Ni3Tl2Se2 (R-3m) was studied in vdW-DF-cx, where its D(E) averaged from about 0.2 eV below to about 0.2 eV above EF equals 0.787 states/eV per atom.

Within MS-PBEl, MoPt2 (Immm) ((010) in-plane biaxial strain of -1%) is found to have a D(E) averaged from about 0.2 eV below to about 0.2 eV above EF of 0.569 states/eV per atom, a mean Fermi speed of 5.749 10⁵ m/s, an energy difference ΔE with respect to the unstrained lattice of 4.703 meV per atom and a mean in-plane stress (negative in compression) of -5.070 GPa.

Within HSE06, CoNi3 (P-6m2) ((0001) in-plane biaxial strain of +0.5%) (remark: doubtful: the average over energy may be far from the value at the Fermi level itself, and can even change the other way) is found to have a D(E) averaged from about 0.2 eV below to about 0.2 eV above EF of 0.463 states/eV per atom.

Within PBEsol, shandite Co3Sn2S2 ((10-10) in-plane biaxial strain of -0.5%) is found to have a D(E) averaged from about 0.2 eV below to about 0.2 eV above EF of 0.530 states/eV per atom, a spin polarization near the Fermi level of 26.47 %, a largest local magnetic moment (spin contribution) of 0.323 Bohr magnetons, an energy difference ΔE with respect to the unstrained lattice of 0.603 meV per atom and a mean in-plane stress (negative in compression) of -1.185 GPa. Experiment gives unstrained Co3Sn2S2 (rhombohedral shandite, R-3m) an ordered moment of 0.3 μB (for Co, earlier transport measurements as cited).

Within r²SCAN, CuRu4Ni3 (P2/m) (remark: doubtful: the average over energy may be far from the value at the Fermi level itself, and can even change the other way) is found to have a D(E) averaged from about 0.2 eV below to about 0.2 eV above EF of 1.238 states/eV per atom.

BaCoSn3 (I4mm) (+1.2% shear strain between [110] and [001]) was studied in PBEsol, where its D(E) averaged from about 0.2 eV below to about 0.2 eV above EF equals 0.489 states/eV per atom, its energy difference ΔE with respect to the unstrained lattice equals 0.355 meV per atom and its stress in shear equals 0.387 GPa.

Within PBEsol, Ta5Cd2C3 (R-3m) is found to have a D(E) averaged from about 0.2 eV below to about 0.2 eV above EF of 0.409 states/eV per atom.

Sb2O2Se (Immm) (at a pressure of 1 GPa) was studied in r²SCAN, where its D(E) averaged from about 0.2 eV below to about 0.2 eV above EF equals 0.051 states/eV per atom.